{"compound": "CsCl-type TiRu", "system": "(110) surface plane, 10.9 Å thick", "method": "DFT-r2SCAN", "density of states within about 0.2 eV of the Fermi energy [states/eV per atom]": 0.640}
{"compound": "Cs2HfS3", "space_group": "P21/m", "method": "PET-MAD-S 1.6 (machine-learned potential)", "G_Hill [GPa]": 10.79, "isotropic Young's modulus in the Voigt–Reuss–Hill (VRH) scheme [GPa]": 29.18}
{"compound": "CoMg4O5", "space_group": "Immm", "method": "DFT-PBE", "remark": "doubtful", "density of states within about 0.4 eV of the Fermi energy [states/eV per atom]": 0.296, "spin polarization P close to the Fermi level [%]": -81.16}
{"compound": "LiInO2", "space_group": "I41/amd", "system": "(110) surface, 6.1 Å film", "experiment": "LiInO2 (I41/amd): optical gap 4.0 eV (from a Tauc plot, at an unstated temperature, by diffuse reflectance, on a powder)", "method": "TPSS", "calculated bandgap energy [eV]": 1.8}
{"compound": "Fe4Ni", "space_group": "C2/m", "method": "AM05", "density of states within about 0.2 eV of the Fermi energy [states/eV per atom]": 1.103, "spin polarization P close to the Fermi level [%]": -22.09, "largest on-site spin moment [μB]": 2.422}
{"compound": "Ta₂AsP", "space_group": "Imm2, no. 44", "system": "(010) surface plane, 10.2 Å thick", "method": "DFT (LDA)", "remark": "doubtful: it includes the strain energy of another functional's geometry", "γ_surf [J m⁻²]": 3.0}
{"compound": "GeBiSbTe₄", "space_group": "R3m, no. 160", "method": "DFT (LDA)", "volume per atom [Å3/atom]": 31}
{"compound": "FeNiB₂", "space_group": "Pmc2₁, no. 26", "system": "(010) surface plane, 7.8 Å thick", "method": "DFT-PBEsol", "remark": "doubtful", "average nearest-neighbour interatomic distance [angstrom]": 1.913, "z_max − z_min of the slab's atomic positions [angstrom]": 6.601, "separation of the closest pair of atoms [angstrom]": 1.707}
{"compound": "Mo3Al3Si2Ge", "space_group": "C2", "method": "DFT-PBEsol", "ΔEf [eV per atom]": -0.4}
{"compound": "LiRh₂As", "space_group": "Fm3̄m, no. 225", "system": "(110) surface plane, 4.1 Å thick", "method": "DFT-PBEsol", "γ_surf [J m⁻²]": 1.3}
{"compound": "Mg₄H₂O₅", "space_group": "P3̄m1, no. 164", "method": "PBE+D3(BJ)", "directionally averaged hole effective mass (harmonic mean) [m0]": 1.074}
{"compound": "Al₆P₃As₂Sb", "space_group": "C2, no. 5", "system": "(100) surface plane, 6.0 Å thick", "method": "HSE03", "electron affinity (EA) [eV]": 5.1}
{"compound": "1T-HfSe2", "space_group": "P-3m1", "experiment": "a = 3.75, c = 6.16 Å (X-ray diffraction), density 7.46 g/cm³", "method": "r2SCAN+D3(BJ)", "cell parameter a [angstrom]": 3.744, "length of lattice vector c [angstrom]": 6.198, "mass density [g/cm3]": 7.424, "average nearest-neighbour interatomic distance [angstrom]": 2.662, "mean spacing of neighbouring layers [angstrom]": 6.199}
{"compound": "NiAsSe", "space_group": "P2₁3, no. 198", "system": "(001) surface plane, 5.9 Å thick", "method": "DFT-r2SCAN", "density of states within about 0.2 eV of the Fermi energy [states/eV per atom]": 0.794}
{"compound": "W₂Mo", "space_group": "P3̄m1, no. 164", "method": "DFT-PBE", "cell parameter a [angstrom]": 4.495, "length of lattice vector c [angstrom]": 2.752}
{"compound": "hexagonal LiO", "space_group": "P6₃/mmc, no. 194", "experiment": "a = 3.164, c = 7.724 Å (diffraction)", "method": "DFT-PBE", "cell parameter a [angstrom]": 3.159, "length of lattice vector c [angstrom]": 7.698}
{"compound": "YTaW4", "space_group": "F-43m", "method": "DFT-r2SCAN", "density of states within about 0.4 eV of the Fermi energy [states/eV per atom]": 0.416}
{"compound": "BaSrSi₁₂", "space_group": "Amm2, no. 38", "method": "DFT-PBE", "density of states within about 0.4 eV of the Fermi energy [states/eV per atom]": 0.281}
{"compound": "ScGa3O6", "space_group": "R3", "method": "DFT-PBEsol", "ΔEf [eV per atom]": -2.5}
{"compound": "HfTaC2", "space_group": "R-3m", "system": "B substituting for C, 1 in 14", "method": "r2SCAN+D3(BJ)-ATM", "density of states within about 0.4 eV of the Fermi energy [states/eV per atom]": 0.252}
{"compound": "SrHCl", "space_group": "P4/nmm, no. 129", "method": "WC", "CBM effective mass [m0]": 0.57}
{"compound": "C54 TiSi2", "space_group": "Fddd", "system": "(100) surface, 6.0 Å film", "method": "optB88-vdW", "remark": "doubtful: it includes the strain energy of another functional's geometry", "γ_surf [J m⁻²]": 2.1}
{"compound": "CrSb2", "space_group": "Pnnm", "system": "(010) surface, 13.8 Å film", "method": "DFT-PBEsol", "remark": "not the ground state", "density of states within about 0.2 eV of the Fermi energy [states/eV per atom]": 0.759, "spin polarization P close to the Fermi level [%]": 11.90, "largest on-site spin moment [μB]": 3.390}
{"compound": "Ge2SSe", "space_group": "P21/m", "system": "sheet, 3 layers", "method": "HSE06@PBE", "electron affinity (EA) [eV]": 3.4}
{"compound": "NaZnSb", "system": "film, in (100) orientation,, ≈9 Å thick, Zn → Sn substitution at the outermost Zn sites", "method": "DFT (LDA)", "calculated bandgap energy [eV]": 0.2}
{"compound": "IrCuAl₄", "space_group": "I422, no. 97", "system": "Zn-on-Al substitution (Zn_Al), 1 in every 16 substituted", "method": "DFT-r2SCAN", "cell parameter a [angstrom]": 6.009, "length of lattice vector c [angstrom]": 4.986, "average distance from the dopant site to its 15 nearest neighbors [angstrom]": 2.954, "change in average atomic volume [%]": 0.004}
{"compound": "TiGeO4", "space_group": "Cmmm", "method": "DFT-PBEsol", "G_Hill [GPa]": 122.3, "isotropic Young's modulus in the Voigt–Reuss–Hill (VRH) scheme [GPa]": 311.0}
{"compound": "ZrSSe", "space_group": "Cm, no. 8", "system": "two-dimensional structure, 1 ML", "method": "rVV10", "cleavage energy Ecl [J m⁻²]": 0.4}
{"compound": "Fe₃Mo", "space_group": "Fm3̄m, no. 225", "method": "DFT-PBEsol", "ΔEf [eV per atom]": 0.0}
{"compound": "GeBi2Te4", "system": "neutral Bi-on-Te antisite (6-fold site) in a sheet, under +1% of biaxial strain in its plane, 28-atom cell", "method": "DFT-PBEsol", "remark": "doubtful", "total magnetic moment per cell [μB]": 0.998, "largest on-site spin moment [μB]": 0.116}
{"compound": "InGaAlSb₃", "space_group": "Pm, no. 6", "method": "DFT-r2SCAN", "mass density [g/cm3]": 5.133, "average nearest-neighbour interatomic distance [angstrom]": 2.691, "cell parameter a [angstrom]": 7.704, "unit cell dimension b [angstrom]": 4.448, "length of lattice vector c [angstrom]": 10.89, "angle β between the conventional lattice vectors a and c [degrees]": 90.01}
{"compound": "CoNiSi₂", "space_group": "P2₁, no. 4", "system": "(001) surface plane, 13.3 Å thick", "method": "DFT-PBEsol", "γ_surf [J m⁻²]": 1.5}